compound, space group, case, functional, remark, result, experimental value
TiSiO4, Cmmm, "-2.25% uniaxial strain along [100], other dimensions held", DFT-PBE, without LO-TO splitting, highest zone-center phonon 853 cm-1, -
CaC2-type barium carbide, -, -, DFT-PBEsol, without LO-TO splitting, highest zone-center phonon 1865 cm-1, highest zone-centre phonon = 1832 cm⁻¹ (powder)
Ti₂CN, No. 8, -, DFT-PBE, doubtful: it includes the strain energy of another functional's geometry, energy relative to the C2/m order 4.190 meV/atom, -
ZrPtSi, No. 62, [001]–[010] shear strain: +1.8%, DFT-PBE, without LO-TO splitting, highest zone-center phonon 371 cm-1, -
Bi₂RuTiO₆, No. 123, -, DFT-r2SCAN, -, magnetic moment 0.05 μB/atom, -
CoCuAl₆, No. 187, -, DFT-PBEsol, doubtful: it includes the strain energy of another functional's geometry, formation energy -0.14 eV/atom, -
PbSnI₄, No. 166, -, DFT (LDA), -, electron effective mass 0.30 m_e, -
Al₂PAs, No. 160, "(0001) biaxial strain, ε = +1%", DFT-PBEsol, -, lattice constant a 3.981 Å; lattice constant c 19.21 Å; density 3.020 g/cm³; mean distance to the nearest neighbour 2.401 Å; shortest distance from P to its first shell of neighbours 2.372 Å; longest distance from P to its first shell of neighbours 2.412 Å, -